Simulation summary

We ran DFT (r2SCAN) on CdZn2S3 (space group P3m1) and found that its length of lattice vector a is 3.910 Å and its lattice parameter c is 9.702 Å. When a Sc-for-Lu substitution (Sc_Lu) in A-type Lu2O3 (-1.5% biaxial strain in the (0001) plane, 1/12 doping) is calculated with DFT-PBEsol, the length of lattice vector a is 3.510 Å, the lattice parameter c is 5.795 Å, the mean dopant-site bond length (CN = 7) is 2.277 Å and the change in cell volume per atom is -0.324 %. We ran DFT-PBEsol on a N-for-C substitution (N_C) (site 5 of 6) in GeSi5C6 (space group P3m1) (substituted fraction x = 1/24) and found that its length of lattice vector a is 3.101 Å, its lattice parameter c is 15.21 Å, its mean dopant-site bond length (CN = 4) is 1.924 Å and its change in cell volume per atom is -0.404 %. We ran PBE+D3(BJ) on Hf2TiS6 (space group C2/m) and found that its length of lattice vector a is 12.90 Å, its lattice constant b is 3.529 Å, its lattice parameter c is 8.332 Å, its theoretical density is 5.404 g/cm³, its mean nearest-neighbour distance is 2.471 Å and its lattice angle β of the conventional cell is 104.7 deg. We ran DFT (r2SCAN) on a Zn-for-Cu substitution (Zn_Cu) in Au3Cu (space group Pm-3m) (substituted fraction x = 1/8) and found that its length of lattice vector a is 4.020 Å, its mean dopant-site bond length (CN = 12) is 2.852 Å and its change in cell volume per atom is 0.406 %. We ran r2SCAN+D3(BJ) on AlCl3 (space group C2/m) and found that its length of lattice vector a is 5.927 Å, its lattice constant b is 10.26 Å, its lattice parameter c is 6.146 Å, its theoretical density is 2.496 g/cm³, its mean nearest-neighbour distance is 2.321 Å and its lattice angle β of the conventional cell is 108.3 deg. Measurements on it find a = 5.914, b = 10.234, c = 6.148 Å (diffraction structure refinement, on the paper's own axes) and a density of 2.44 g/cm³ (given as relative density). We ran DFT-PBE on a Ga-for-Ni substitution (Ga_Ni) in PtNiCu6 (space group P4/mmm) (substituted fraction x = 1/4) and found that its length of lattice vector a is 3.681 Å, its lattice parameter c is 7.299 Å, its mean dopant-site bond length (CN = 12) is 2.590 Å and its change in cell volume per atom is 0.986 %. We ran DFT-PBEsol on HfTi2GeO8 (space group C222) and found that its length of lattice vector a is 5.359 Å, its lattice constant b is 9.819 Å, its lattice parameter c is 5.369 Å, its theoretical density is 5.582 g/cm³, its mean nearest-neighbour distance is 1.919 Å and its mean separation ⟨d⟩ between germanium and its 6 closest neighbors is 1.907 Å. When substitutional Nb (Nb_In) in hcp In (substituted fraction x = 1/36) is calculated with DFT-PBE, the length of lattice vector a is 3.376 Å, the lattice parameter c is 5.457 Å, the mean dopant-site bond length (CN = 12) is 3.218 Å and the change in cell volume per atom is -2.565 %. We ran DFT (r2SCAN) on C15 NaPt2 and found that its length of lattice vector a is 7.509 Å. In experiments on it, a = 7.48 Å (C15 Cu2Mg type). We ran DFT-PBE on BiIn2GaO6 (space group R3) and found that its length of lattice vector a is 5.559 Å and its lattice parameter c is 14.87 Å. We ran DFT-PBEsol on PdTe2 (space group Pa-3) and found that its length of lattice vector a is 6.565 Å.